First-principles data

Crystal  Space group  Case  Method  Remark  Result  experiment
ScTaGa  #129  Si_Ga defect, 1 of 8 replaced  r²SCAN  -  lattice constant a 3.928 Å; lattice constant c 7.485 Å; mean distance from the doped site to its 9 nearest neighbours 2.806 Å; change in volume per atom -0.429 %  -
Rh2MoO6  P42/mnm  -  r²SCAN  -  lattice constant a 4.609 Å; lattice constant c 9.075 Å; density 6.852 g/cm³; mean distance to the nearest neighbour 1.941 Å; shortest distance between two atoms 1.913 Å  a = 4.606, c = 9.063 Å (diffraction)
Ag3MnP2O8  P-1  -  HSE06  -  lattice constant a 4.795 Å; lattice constant b 5.241 Å; lattice constant c 7.647 Å  -
Ta2NbSb  #131  -  r²SCAN  -  lattice constant a 5.285 Å; lattice constant c 5.251 Å  -
Ti2VO6  #21  Cr_V defect, 1 of 4 replaced  r²SCAN  -  lattice constant a 5.650 Å; lattice constant b 9.807 Å; lattice constant c 6.245 Å; mean distance from the doped site to its 4 nearest neighbours 1.746 Å; change in volume per atom -0.584 %  -
Sc5NO5  #12  -  r²SCAN  -  lattice constant a 9.940 Å; lattice constant b 4.353 Å; lattice constant c 6.235 Å  -
Ti3Ni  #63  -  r²SCAN  -  lattice constant a 6.505 Å; lattice constant b 9.270 Å; lattice constant c 4.047 Å; density 5.506 g/cm³; mean distance to the nearest neighbour 2.568 Å; shortest distance between two atoms 2.504 Å  -
LuRh2 Laves phase  -  -  r²SCAN  -  lattice constant a 7.414 Å  a = 7.412 Å (C15 Cu2Mg type)
AlB2  #191  O_B defect, x_O = 3.12%  r²SCAN  -  lattice constant a 3.024 Å; lattice constant c 3.266 Å; mean distance from the doped site to its 3 nearest neighbours 1.670 Å; change in volume per atom 1.732 %  -
Hf2CrMn3  #166  -  PBEsol  -  lattice constant a 4.960 Å; lattice constant c 11.66 Å  -
ScHfZn2  P4/mmm  -  r²SCAN  -  lattice constant a 3.272 Å; lattice constant c 6.723 Å  -
Mg2Zn6S7Se  #156  -  r²SCAN  -  lattice constant a 3.881 Å; lattice constant c 25.42 Å  -
Ti4N3  R-3m  -  r²SCAN  -  lattice constant a 2.992 Å; lattice constant c 28.91 Å; density 5.189 g/cm³; mean distance to the nearest neighbour 2.096 Å; shortest distance between two atoms 2.081 Å  -
Ag5In  R32  -  r²SCAN  -  lattice constant a 5.070 Å; lattice constant c 14.50 Å  -
HfZrFe4  F-43m  Ru substituting for Fe, 1 in 16  PBEsol  -  lattice constant a 6.947 Å; mean distance from the doped site to its 6 nearest neighbours 2.506 Å; change in volume per atom 1.147 %  -
Ir3Ni  #69  -  r²SCAN  -  lattice constant a 5.321 Å; lattice constant b 5.323 Å; lattice constant c 7.598 Å; density 19.61 g/cm³; mean distance to the nearest neighbour 2.660 Å; mean distance from Ni to its 12 nearest neighbours 2.669 Å  -
Rh3Ga5  P-1  Hg substituting for Ga (site 2 of 5), 1 in 20  r²SCAN  -  lattice constant a 5.021 Å; lattice constant b 6.644 Å; lattice constant c 7.926 Å; mean distance from the doped site to its 7 nearest neighbours 2.713 Å; change in volume per atom 1.693 %  -
TiAl2Cl8  #15  -  r²SCAN+D3(BJ)  -  lattice constant a 17.04 Å; lattice constant b 7.504 Å; lattice constant c 11.76 Å  -
IrCuAl2  Cmme  -  r²SCAN  -  lattice constant a 5.070 Å; lattice constant b 8.058 Å; lattice constant c 5.204 Å  a = 5.065 Å (X-ray powder diffraction, on the paper's own axes)
BaIrIn4  #51  Ga_In defect (next to 2 Ir), 1 of 16 replaced  r²SCAN  -  lattice constant a 8.580 Å; lattice constant b 4.447 Å; lattice constant c 7.976 Å; mean distance from the doped site to its 2 nearest neighbours 2.404 Å; change in volume per atom -1.202 %  -
Tl2SnTe5  Fmmm  -  PBEsol  doubtful: the k-mesh, or the interpolation on it, may be too coarse  lattice constant a 11.57 Å; lattice constant b 11.69 Å  -
zircon-type ZrSiO4  -  Hf_Zr defect, 1 of 8 replaced  r²SCAN  -  lattice constant a 6.618 Å; lattice constant c 5.987 Å; mean distance from the doped site to its 8 nearest neighbours 2.194 Å; change in volume per atom -0.193 %  -
RhPCl2  -  Si substituting for P in a sheet, 1 in 9  r²SCAN  -  lattice constant a 3.476 Å; height between the outermost atoms 4.915 Å; mean distance from the doped site to its 4 nearest neighbours 2.258 Å; change in area per atom -0.417 %  -
Ta6CrAlC4  #187  -  r²SCAN  -  lattice constant a 3.101 Å; lattice constant c 18.69 Å  -